With GW (G0W0@HSE06), we obtain for AlGa2InAs4 [No. 25] a calculated VBM–CBM gap of 1.59 eV.
With r²SCAN-L, we obtain for Cu3AsSe3S [No. 160] a volume per atom of 21.0 Å³/atom.
Calculations on Zn4BeSe2Te3 [No. 8] (at p = 3 GPa) with DD-r²SCANH yield a calculated VBM–CBM gap of 2.66 eV.
With optPBE-vdW, we obtain for Sr4Rb3KAs4 [No. 107] a ΔHf of -0.86 eV atom⁻¹.
With N12, we obtain for Ti6SeO5 [No. 189] (+2% biaxial strain parallel to (10-10)) a strain energy of 10.64 meV atom⁻¹ and an average of the two in-plane principal stresses (tension taken as positive) of 8.435 GPa.
Calculations on Au8TiZr [No. 83] with PBEsol+DMFT yield a maximum PM-phase persistent d-shell moment of 0.381 μ_B, a largest equal-time local magnetic moment of any d shell of 1.685 μ_B and a quasi-particle mass in units of the bare band mass of 1.223.
Calculations on H2InI3Br2 [No. 1] with PBEsol+D3(BJ) yield a volume per atom of 28.8 Å³/atom.
Calculations on InZnPd10 [No. 12] with GAM yield a DOS within ~0.4 eV of EF of 1.169 states/eV per atom.
With LDA, we obtain for GaAl2B2P5 [No. 8] (remark: doubtful: the gap is so narrow that the bands may be inverted) a CBM effective mass of 0.32 mₑ.
With LDA, we obtain for InB4NP4 [No. 160] a volume per atom of 12.2 Å³/atom.
Calculations on Mo9W2Nb [No. 71] (+0.75% biaxial strain parallel to (010)) with PBEsol yield a minimum optical phonon frequency ω_min at the Γ point (imaginary modes negative) of 135.4 cm^-1.
With PBEsol+DMFT, we obtain for 2H-NbSe2 [No. 194] (+1.5% biaxial strain parallel to (0001)) a maximum PM-phase persistent d-shell moment of 0.306 μ_B, a largest equal-time local magnetic moment of any d shell of 1.715 μ_B and a quasi-particle mass in units of the bare band mass of 1.220.
Calculations on cubic CdF2 with GW (G0W0@PBE) yield a calculated Eg^dir of 6.154 eV. As measured, CdF2 (Fm-3m) has a smallest direct gap of 8.4 eV.
With PET-OMAD-S (machine-learned potential), we obtain for CdSiP2 [I-42d] a minimum optical phonon frequency ω_min at the Γ point (imaginary modes negative) of 62.67 cm^-1.
Calculations on LuBa2O3F [No. 129] with r2SCAN yield a ΔHf of -3.50 eV atom⁻¹.
Calculations on Ga3InP2Sb2 [No. 156] (+3% biaxial strain parallel to (0001)) with PET-OMat-S (machine-learned potential) yield a minimum optical phonon frequency ω_min at the Γ point (imaginary modes negative) of 36.81 cm^-1.
Calculations on Ga3SiCN3 [No. 6] with r²SCAN+D3(BJ)-ATM yield a ΔHf of -0.64 eV atom⁻¹.
With r2SCAN, we obtain for Al2SSe2 [No. 9] (-1% biaxial strain parallel to (010)) a minimum optical phonon frequency ω_min at the Γ point (imaginary modes negative) of 74.83 cm^-1, a direction-averaged optical dielectric constant of 5.035 and a directionally averaged long-wavelength refractive index of 2.244.
With PBEsol, we obtain for MgBaO2 [No. 152] a ρ of 4.816 g/cm^3, an average nearest-neighbor distance ⟨dNN⟩ of 2.122 Å, a unit-cell edge length a of 5.868 Å, a c-axis lattice parameter of 6.715 Å and a minimum distance from Mg to any other atom of 1.945 Å.
With optB88-vdW, we obtain for CdZnSrF6 [No. 149] a directionally averaged hole effective mass (harmonic mean) of 4.333 mₑ and a mixing energy relative to SrZn2F6 and SrCd2F6 in the P-31m structure of 6.429 meV atom⁻¹.
With r2SCAN, we obtain for infinite-layer FeCaO2 [No. 123] a DOS within ~0.2 eV of EF of 0.294 states/eV per atom, an avg. Fermi velocity vF of 3.754 10⁵ m/s, a spin polarization near the Fermi level of -65.30 % and a largest on-site spin moment of 3.238 μ_B.
With PBEsol, we obtain for MgGeZn2S2O2 [Pmm2] (remark: doubtful: the cell and its end members may not have kept one structure) a mixing energy relative to MgGeZn2O4 and MgGeZn2S4 in the Pmm2 structure of 38.13 meV atom⁻¹.
Calculations on LaSr2LiSe4 [No. 10] with r²SCAN+SOC yield a volume per atom of 28.8 Å³/atom.
With PET-OMat-S (machine-learned potential), we obtain for hexagonal CdSe (at p = 6 GPa) a volume per atom of 26.9 Å³/atom. Measurements on CdSe (P63mc) at ambient pressure find a volume of 28.05 Å³/atom (diffraction).
With r²SCAN+rVV10, we obtain for B4P3N [No. 44] (remark: doubtful: the cell and its end members may not have kept one structure) a mixing energy relative to BN and BP in the Fmm2 structure of 188.8 meV atom⁻¹.
Calculations on Ga2MgSiO6 [No. 87] with r²SCAN+D3(BJ)-ATM (remark: doubtful) yield a direction-averaged optical dielectric constant of 4.864 and a directionally averaged long-wavelength refractive index of 2.205.
Calculations on PbSiS4 [No. 82] with LDA (remark: doubtful: it relaxed to a cell whose proportions differ from the given one's by over 8%) yield a volume per atom of 23.6 Å³/atom.
Calculations on MgAgCl3 [R-3] with PBEsol (remark: without LO-TO splitting) yield a maximum zone-center phonon frequency (no LO-TO splitting) of 293 cm^-1.
With HSE06, we obtain for RbAcSe2 [P63/mmc] a calculated Eg^dir of 3.578 eV.
Calculations on Kr [No. 223] (at p = 3 GPa) with rVV10 yield a calculated VBM–CBM gap of 6.52 eV. In experiments on Kr (solid, Fm-3m) at ambient pressure, the band gap is 11.7 eV.
With HSE06, we obtain for AlTa8 [No. 139] a ΔHf of -0.08 eV atom⁻¹.
Calculations on K4SSe [P4/mmm] with PBEsol (remark: doubtful) yield a directionally averaged hole effective mass (harmonic mean) of 2.821 mₑ.